Simulation summary

Ti2W2C3 (R3m), neutral C vacancy (next to 6 W), 28-atom cell, from the pure elements
functional: r²SCAN+D3(BJ)-ATM+SOC
formation energy: -0.87 eV

rhombohedral In₄PAs₃ (R-3m, rhombohedral), neutral phosphorus monovacancy, 32-atom cell, from the pure elements
functional: PET-OMat-S (machine-learned potential)
formation energy: 0.15 eV

AuCoO2 (R-3m), neutral Au-on-Co antisite, 28-atom cell, from the pure elements
functional: r²SCAN+rVV10
formation energy: 5.98 eV

hexagonal LuLa₃BeS₇ (P6₃, hexagonal), phosphorus atom occupying a sulfur lattice site (site 1 of 3), 1 in 14
functional: r²SCAN
largest spin moment on one atom: 0.308 μB

tetragonal SnZn₂GeAs₄ (I-4, tetragonal)
functional: SOGGA11
bulk modulus: 66 GPa

double perovskite ScBa₂SbO₆, tin atom occupying an antimony lattice site, 1 in 4
functional: HSE06
remark: doubtful: the moment doesn't fit the electron count, so bands are partly filled on this k-mesh
theoretical widest gap near the Fermi level: 4.998 eV
theoretical gap between filled and empty levels: 0.000 eV
net spin moment of the cell: 0.500 μB
largest spin moment on one atom: 0.066 μB
measured: undoped ScBa2SbO6 (Fm-3m): band gap 4.2 eV (powder, diffuse reflectance)

hexagonal ZnCsAs (P-6m2, hexagonal), (11-20) facet, 6.3 Å film
functional: PBEsol+D3
ionization potential: 3.19 eV

Pt5Ag (Cmmm)
functional: EAM (force field)
remark: without LO-TO splitting
highest zone-center phonon frequency: 183 cm⁻¹

NiAgCu6 (Pm), neutral Ag vacancy, 32-atom cell
functional: r²SCAN+rVV10
density of states within about 0.4 eV of the Fermi level: 0.448 states/eV per atom

monoclinic Mo₃Hf₄ (C2/m, monoclinic)
functional: HSE06
density of states within about 0.4 eV of the Fermi level: 0.865 states/eV per atom

monoclinic Y₆C₂NTe₃ (C2/m, monoclinic), (010) facet, 5.6 Å film
functional: r²SCAN+SOC
work function: 3.24 eV

hexagonal GaTi₄GeN₂ (P-6m2, hexagonal), lead atom occupying a gallium lattice site, 1 in 4
functional: LDA
remark: doubtful: it includes the strain energy of another functional's geometry
substitution energy: 1.20 eV

orthorhombic Al₂IrLa (Cmcm, orthorhombic), (001) facet, 7.3 Å film
functional: PBEsol
work function: 3.79 eV

monoclinic VZrHf₂S₈ (P2/m, monoclinic), chlorine atom occupying a sulfur lattice site (next to 2 Hf and 1 V), 1 in 16
functional: PET-OMat-S (machine-learned potential)
remark: doubtful: it includes the strain energy of another functional's geometry
substitution energy: -1.08 eV

orthorhombic Al₈Cu₂IrRu (C222, orthorhombic), lead atom occupying an aluminum lattice site (next to 11 Al, 2 Cu, 1 Ir and 1 Ru), 1 in 24
functional: optPBE-vdW
remark: doubtful: it includes the strain energy of another functional's geometry
substitution energy: 1.36 eV

orthorhombic BiSnAu₃Sb (Cmcm, orthorhombic)
functional: HSE06
density of states within about 0.4 eV of the Fermi level: 0.347 states/eV per atom